Calculated properties

NaCrSi2O6 in C2/c, #15 by r2SCAN+rVV10 => a-axis lattice constant 9.554 Å, b-axis lattice constant 8.676 Å, lattice parameter c 5.259 Å, lattice angle β 107.52 ° [experimental value: a = 9.567, b = 8.695, c = 5.263 Å (10 K, neutron powder diffraction, on the paper's own axes)]
Be4B (tetraberyllium boride) in P4/nmm, #129 by r2SCAN meta-GGA => ΔE_f -0.02 eV per atom [experimental value: formation enthalpy = -18.8 kcal/mol, or -0.163 eV/atom (298 K)]
α-thorium dicarbide in C2/c, #15 by BLYP => a-axis lattice constant 6.833 Å, b-axis lattice constant 4.327 Å, lattice parameter c 6.874 Å, lattice angle β 103.34 ° [experimental value: a = 6.691, b = 4.231, c = 6.744 Å (monoclinic C2/c, powder, on the paper's own axes)]
CoP in Pnma by optB86b-vdW => bulk modulus K 201 GPa
chalcopyrite cadmium tin phosphide, r2SCAN+rVV10 optimized structure by G₀W₀@r2SCAN, plus r2SCAN's shift by spin-orbit coupling => computed electronic band gap 1.16 eV [experimental value: band gap = 1.2 eV]
BiCu3S3 in P212121, #19 by r2SCANh => a-axis lattice constant 6.681 Å, b-axis lattice constant 7.785 Å, lattice parameter c 10.420 Å [experimental value: a = 6.706 Å (300 K, powder XRD, on the paper's own axes)]
SnNb2O6 in C2/c by r2SCAN meta-GGA => ΔE_f -2.60 eV per atom
cubic calcium zirconate by HSE06+D3 => ΔE_f -3.31 eV per atom [experimental value: CaZrO3 (Pnma): formation enthalpy = -1766.9 kJ/mol (298 K)]
alpha-bismuth by SCAN => volume 34.7 Å³ per atom [experimental value: volume = 35.38 Å³/atom (diffraction)]
Sm4GaSbS9 in Aea2, #41 by HSEsol => ΔE_f -1.78 eV per atom
omeiite (OsAs2) in Pnnm by r2SCAN meta-GGA => volume 17.1 Å³ per atom [experimental value: volume = 16.66 Å³/atom (298 K, diffraction)]
YAG (YAG) by DFT (PBE) => volume 11.1 Å³ per atom [experimental value: volume = 10.82 Å³/atom (296 K, diffraction)]